DFT results

Calculations on NaBa3Ru2O9 in P63/mmc with GGA-PBE (remark: not the ground state) yield a highest spin moment of any atom of 1.127 Bohr magnetons.

With LDA, we obtain for WMo2ReTe8 in Pmm2 an enthalpy of formation of -0.1 eV/atom.

With GGA-PBE, we obtain for Li2MgMn3O8 in R-3m a calculated density of 3.897 g/cm3, a mean nearest-neighbour distance of 1.928 angstrom, a unit-cell parameter a of 5.770 angstrom, a c of 14.68 angstrom and an average Mg-site bond length (6 nearest neighbors) of 2.067 angstrom.

With LDA, we obtain for WCrP2I2 in P-6m2 an electronic DOS in a window of about ±0.2 eV centered on the Fermi energy of 0.546 states/eV per atom.

Calculations on SnPb2Se2Te in P3m1 with rev-vdW-DF2 yield a cell volume per atom of 30 Å^3/atom.

Calculations on alpha-Si3N4 ((11-20) biaxial strain, ε = -0.5%) with MACE-MPA-0 (machine-learned potential) yield a strain energy per atom of 0.775 meV atom⁻¹ and an average in-plane normal stress (+ tensile, − compressive) of -2.349 GPa.

Calculations on ZrNbC2 in R-3m (+1.5% uniaxial strain along [0001]) with SCAN (remark: doubtful: it includes the strain energy of another functional's geometry) yield a strain energy per atom of 3.916 meV atom⁻¹.

With r²SCAN, we obtain for Sr2MnB6O12 in R-3 a highest spin moment of any atom of 4.590 Bohr magnetons.

With PET-OMat-S (machine-learned potential), we obtain for Nb6AlIn in Pm-3 a cell volume per atom of 18 Å^3/atom.

With MACE-MPA-0 (machine-learned potential), we obtain for ZrWO5 in I4mm a cell volume per atom of 20 Å^3/atom.

With GGA-PBEsol, we obtain for wurtzite GaSb in P63mc a single-crystal elastic constant C44 of 24.24 GPa, a Poisson's ratio (Voigt–Reuss–Hill average) of 0.253, a Vickers hardness (empirical model) of 4.542 GPa, an aggregate compressional wave velocity V_P of 4.042 km/s, a transverse acoustic velocity v_T in polycrystalline form of 2.323 km/s and a Θ_D (elastic) of 251.4 K. When GaSb (F-43m) is measured, the Knoop hardness is 448 kgf/mm² (single crystal), the longitudinal speed of sound is 4.3 km/s, the transverse speed of sound is 2.52 km/s and the Debye temperature is 266 K (referred to 0 K). When GaSb (zincblende, F-43m) is measured, the Poisson's ratio is 0.31.

With GGA-PBEsol, we obtain for 2H-GaP ((0001) biaxial strain, ε = -1.5%) a calculated smallest direct gap of 1.446 eV. Experiment gives GaP (P63mc) a band gap of 2.19 eV (nanostructure, film, 10 K, photoluminescence excitation).

With HSE06@PBE, we obtain for HfSnSi2O8 in I-4m2 (-1% [001] uniaxial strain) a calculated smallest direct gap of 4.830 eV.

With vdW-DF-cx, we obtain for a sheet of SnCdS2 (remark: doubtful) an ionisation energy of 5.9 eV.

With GGA-PBE, we obtain for Y3TaO7 in Cmcm ((001) biaxial strain, ε = +2%) a unit-cell parameter a of 7.603 angstrom, a length of lattice vector b of 10.76 angstrom, a c of 7.413 angstrom, a calculated density of 6.130 g/cm3, a mean nearest-neighbour distance of 2.118 angstrom and a smallest first-neighbour distance of yttrium of 2.226 angstrom.

With EAM (force field), we obtain for Fe2Pt3PdNi2 in Pmm2 a lowest zone-centre optic mode frequency (negative when imaginary) of 85.68 1/cm.